DFT results

According to r2SCAN, ZnBe2O3 (Cmc21) has a theoretical band gap of 3.88 eV. At the DD-RSH-CAM with spin-orbit coupling level, LiZn2AlSe4 (I-4, No. 82) shows a theoretical band gap of 3.61 eV. At the HSE06 level, B1 barium selenide shows a theoretical band gap of 2.81 eV. When it is measured, the band gap is 3.42 eV (NaCl structure, 2 K, indirect, X-Gamma). According to HSE06+D3, PbTi2O6 (P4_2/mnm, No. 136) has a theoretical band gap of 2.55 eV. According to HSE06, KAu(IO3)4 (P-1, No. 2) has a theoretical band gap of 3.13 eV. At the HSE06+D3 level, CuAu-ordered CuAlSe2 (P-4m2) shows a theoretical band gap of 2.09 eV. As measured, CuAlSe2 (I-42d) has a band gap of 2.67 eV (295 K). At the HSE06 level, CsPaO3 (Pm-3m, No. 221) shows a theoretical band gap of 4.78 eV. At the r2SCAN level, CaTe3O8 (C2/c) shows a theoretical band gap of 2.92 eV.